With DFT (PBEsol), we obtain for YAl2BN4 (space group Pm) a calculated E_g^dir of 1.967 eV.
With r2SCAN meta-GGA, we obtain for GeSi3 (space group P21/m) (remark: without LO-TO splitting) an ω_max(Γ) of 504 1/cm. When Si0.75Ge0.25 (diamond-type random alloy, Fd-3m) is measured, the highest zone-centre phonon is 502 cm⁻¹ (film, 300 K, Raman scattering).
Calculations on CsMoF3 (space group #221) with PET-OMat-S (machine-learned potential) yield a mean atomic volume of 19 Å³/atom.
Calculations on BaCaTi2O6 (space group #123) with DFT (PBEsol) yield a unit-cell parameter a of 5.540 angstrom, a c-axis lattice parameter of 3.902 angstrom, a density of 5.118 g/cm^3, an avg. NN distance r_NN of 2.114 angstrom, a d_min(Ti–first shell) of 1.951 angstrom and a longest Ti–neighbour distance in the first coordination sphere of 1.959 angstrom.